Computed values

DFT-r2SCAN gives monoclinic CsCdInTe<sub>3</sub> (C2/c, No. 15) an E<sub>f</sub> of -0.82 eV atom⁻¹.
As measured, NdB6 (Pm-3m) has a C11 of 469 GPa (single crystal, 200 K, ultrasonic) and a C12 of 73 GPa (single crystal, 200 K, ultrasonic). SCAN gives cubic neodymium hexaboride (Pm-3m, No. 221) a shear modulus (isotropic average) of 118 GPa, a Young's modulus (isotropic average) of 292 GPa, a polycrystalline Poisson's ratio ν of 0.236, an elastic stiffness constant C<sub>11</sub> of 492 GPa, an elastic stiffness constant C<sub>12</sub> of 29.9 GPa and an elastic stiffness constant C<sub>13</sub> of 29.9 GPa.
Experimentally, SrF2 (Fm-3m) has a shear modulus of 34.95 GPa (fluorite, 298 K, Hill average of single-crystal constants, ultrasonic pulse), a Young's modulus of 89 GPa, a Poisson's ratio of 0.29 (cubic, 293 K, polycrystal average from single-crystal data), a C11 of 123.5 GPa (fluorite, single crystal, 300 K, ultrasonic) and a C12 of 43.05 GPa (fluorite, single crystal, 300 K, ultrasonic). AM05 predicts that cubic strontium fluoride has a shear modulus (isotropic average) of 34.3 GPa, a Young's modulus (isotropic average) of 88.2 GPa, a polycrystalline Poisson's ratio ν of 0.285, an elastic stiffness constant C<sub>11</sub> of 121 GPa, an elastic stiffness constant C<sub>12</sub> of 41.8 GPa and an elastic stiffness constant C<sub>13</sub> of 41.8 GPa.
BLYP predicts that monoclinic potassium hexafluoroyttrate (P2<sub>1</sub>/c, No. 14) has an average volume per atom of 20.0 Å^3/atom.
When ZrSe3 (P21/m) is measured, the volume is 23.89 Å³/atom (diffraction). SCAN gives monoclinic zirconium triselenide (P2<sub>1</sub>/m, No. 11) an average volume per atom of 24.7 Å^3/atom.
vdW-DF2 gives vanadium aluminum carbide MAX phase (remark: without LO-TO splitting) a highest phonon wavenumber at q = 0 (without LO–TO splitting) of 635 cm^-1.
B3LYP predicts that CsGdHgSe3 (Cmcm) has a spin moment at the Gd site of 7.00 μB.
In the lab, SmAlO3 (Pnma) shows a static permittivity of 19. DFT-PBE gives orthorhombic samarium aluminate (Pnma, No. 62) a static ε<sub>r</sub> of 20.4.
DFT-PBE predicts that kamiokite (Fe<sub>2</sub>Mo<sub>3</sub>O<sub>8</sub>) has an E<sub>f</sub> of -1.63 eV atom⁻¹.
G0W0 from HSE06 predicts that rhombohedral cesium germanium chloride (R3m, No. 160) (at the r2SCAN+rVV10 geometry) has a calculated energy gap of 3.53 eV.
DFT-HSE06 predicts that hexagonal niobium diboride has an average volume per atom of 9.1 Å^3/atom.
Experiment gives K2O2 (Cmce) a formation enthalpy of -494.1 kJ/mol (298.15 K). PET-MAD (a learned potential that was trained on r2SCAN), at its own relaxed structure and not DFT's gives orthorhombic potassium peroxide (Cmce, No. 64) an E<sub>f</sub> of -1.19 eV atom⁻¹.
optB86b-vdW gives orthorhombic lithium thioindate an E<sub>f</sub> of -0.99 eV atom⁻¹.
In the lab, Ni4B3 (Pnma) shows a volume of 8.36 Å³/atom (diffraction). vdW-DF-cx gives o-Ni<sub>4</sub>B<sub>3</sub> an average volume per atom of 8.3 Å^3/atom.
Experimentally, LiGaS2 (Pna21) has a = 6.516, b = 7.864, c = 6.221 Å (powder X-ray diffraction, on the paper's own axes). MS2 predicts that β-NaFeO2-type lithium thiogallate has a unit-cell edge length a of 6.526 angstrom, a unit-cell parameter b of 7.838 angstrom and a c of 6.235 angstrom.
When CdGeP2 (I-42d) is measured, the volume is 22.15 Å³/atom (diffraction). DFT-r2SCAN predicts that chalcopyrite cadmium germanium phosphide has an average volume per atom of 22.4 Å^3/atom.
Measurements on HfCo2 (Fd-3m) find a = 6.896 Å (C15, 298 K). r2SCAN-L gives C15 HfCo2 (Fd-3m) a unit-cell edge length a of 6.930 angstrom.
When CdS (P63mc) is measured, the formation enthalpy is -162 kJ/mol (α (hexagonal), 298 K). MS2 gives wurtzite cadmium sulfide an E<sub>f</sub> of -0.64 eV atom⁻¹.
In the lab, MgF2 (P42/mnm) shows a band gap of 12.2 eV. DFT-r2SCAN gives sellaite (magnesium fluoride) a calculated minimum direct band gap of 8.07 eV.
In the lab, TiBr4 (Pa-3) shows a formation enthalpy of -616.7 kJ/mol (298 K). DFT-PBE gives cubic titanium tetrabromide (Pa-3, No. 205) an E<sub>f</sub> of -1.24 eV atom⁻¹.
DFT-HSE06 predicts that orthorhombic BaFeF<sub>4</sub> (Cmc2<sub>1</sub>, No. 36) (geometry: r2SCAN) (remark: on the structure from r²SCAN, of the electrons alone, at long wavelengths) has an index of refraction (n) of 1.54 and a birefringence of 0.0368.
OFR2 predicts that famatinite-type Cu<sub>3</sub>SbSe<sub>4</sub> has a bulk elastic modulus of 68 GPa.
Experiment gives Cs2AgF4 (phase not stated) an optical gap of 2.2 eV (charge-transfer absorption, optical absorption). DFT-HSE06 gives orthorhombic Cs<sub>2</sub>AgF<sub>4</sub> (Cmce, No. 64) (geometry: r2SCAN) a calculated energy gap of 2.42 eV.
DFT (LDA) gives zincospiroffite (Zn<sub>2</sub>Te<sub>3</sub>O<sub>8</sub>) an optical dielectric constant of 4.66.